Computed values

| formula | space group | functional | remark | calculated minimum direct band gap [eV] | experiment |
|---|---|---|---|---|---|
| Li3Ho3Bi4 | I-43d, No. 220 | GGA-PBE | 4f levels left out | 0.53 | - |
| NaNiAsO4 | R-3 | r²SCAN+U | - | 3.79 | - |
| K2Os2O9 | R-3, No. 148 | r2SCAN meta-GGA | - | 1.76 | - |
| Y3AuO6 | P-1, No. 2 | HSE06 hybrid DFT | - | 3.66 | - |
| ordered In0.5Al0.5F3 | R-3, No. 148 | HSE06 hybrid DFT | - | 7.79 | - |
| SrLu2O4 | Fd-3m, No. 227 | HSE06 hybrid DFT | - | 5.16 | - |
| BN | P63/mmc, No. 194 | GGA-PBE | - | 4.66 | BN (hexagonal (layered), P63/mmc): smallest direct gap 6.42 eV (film, 300 K, photocurrent excitation spectroscopy) |
| RaPtO3 | P63mc, No. 186 | vdW-DF3-opt2 | - | 1.92 | - |